Computed values

Task: estimate the r2SCAN+U result for CdFeSc4O8 (cadmium iron scandium oxide) (space group F-43m).
Answer: computed least direct gap 2.41 eV

Task: estimate the HSE06 hybrid DFT result for YF3 (yttrium fluoride) (space group P6_3/m).
Answer: computed least direct gap 10.61 eV, density 4.49 g/cm³ and energy above competing phases 6 meV/atom
When YF3 (Pnma) is measured, the density is 5.069 g/cm³.

Q: What does HSE06 hybrid DFT give for PbCu2SiS4 (space group Ama2)?
A: The computed least direct gap is 2.35 eV.

Task: estimate the HSE06 hybrid DFT result for Li3TlP2 (space group I-42d).
Answer: computed least direct gap 1.36 eV

Task: estimate the HSE06 hybrid DFT result for RuMo2Se4 (ruthenium molybdenum selenide) (space group P-1).
Answer: computed least direct gap 0.92 eV
In experiments on RuMo2Se4 (Chevrel phase, R-3), the band gap is 1.3 eV.

Q: What does HSE06 hybrid DFT give for Ba4InNbO8 (barium indium niobium oxide) (space group I4_1/amd)?
A: The computed least direct gap is 4.78 eV.

Q: What does HSE06 hybrid DFT give for K2CrSe2 (space group Immm)?
A: The computed least direct gap is 2.61 eV.

Q: What does HSE06 hybrid DFT give for CaMg5As4 (calcium magnesium arsenide) (space group P-3m1)?
A: The computed least direct gap is 2.03 eV.

Q: What does HSE06 hybrid DFT give for CsAu2Sb (cesium gold antimonide) (space group P4/nmm)?
A: The computed least direct gap is 1.83 eV.

Task: estimate the HSE06 hybrid DFT result for Ba3AsAt3 (space group Pmmm).
Answer: computed least direct gap 1.80 eV

Task: estimate the HSE06 hybrid DFT result for Li5PS (space group P4/mmm).
Answer: computed least direct gap 2.85 eV

Task: estimate the HSE06+D3 result for GdCl2 (gadolinium chloride) (space group R3m).
Answer: computed least direct gap 1.72 eV and density 5.05 g/cm³

Task: estimate the HSE06 hybrid DFT result for LiLuOF2 (space group P2_1/m).
Answer: computed least direct gap 6.53 eV

Q: What does HSE06 hybrid DFT give for PdF3 (palladium fluoride) (space group R-3)?
A: The computed least direct gap is 3.17 eV and the density is 5.02 g/cm³.

Task: estimate the r2SCAN+U+rVV10 result for LiNiO2 (lithium nickel oxide) (space group P2_1/c).
Answer: computed least direct gap 1.08 eV
In experiments on LiNiO2 (R-3m), the band gap is 0.4 eV (powder).

Task: estimate the r2SCAN meta-GGA result for KFe2As2 (potassium iron arsenide) (space group I4/mmm).
Answer: computed least direct gap 0.38 eV

Task: estimate the DFT (PBE) result for KLiTe (space group P63/mmc).
Answer: computed least direct gap 2.28 eV

Q: What does HSE06 hybrid DFT give for intermetallic Li4ScMgBi3 (space group C222_1)?
A: The computed least direct gap is 1.68 eV.

Task: estimate the HSE06 hybrid DFT result for NaLuSiO4 (space group Pnma).
Answer: computed least direct gap 6.14 eV, density 5.40 g/cm³ and energy above competing phases -28 meV/atom

Q: What does HSE06 hybrid DFT give for ordered Sn0.1Ge0.8Si0.1 (space group I-4)?
A: The computed least direct gap is 0.86 eV.

Task: estimate the HSE06 hybrid DFT result for TlBa2NbO6 (thallium barium niobium oxide) (space group Amm2).
Answer: computed least direct gap 3.38 eV, density 7.18 g/cm³ and energy above competing phases 52 meV/atom

Task: estimate the r2SCAN meta-GGA result for RbZn4P3 (rubidium zinc phosphide) (space group P4/mmm).
Answer: computed least direct gap 0.48 eV

Task: estimate the HSE06 hybrid DFT result for HgF2 (space group I-4m2).
Answer: computed least direct gap 1.52 eV

Q: What does HSE06 hybrid DFT give for spinel CdIn2S4?
A: The computed least direct gap is 2.43 eV.
As measured, it has a smallest direct gap of 2.5 eV (300 K, reflectivity).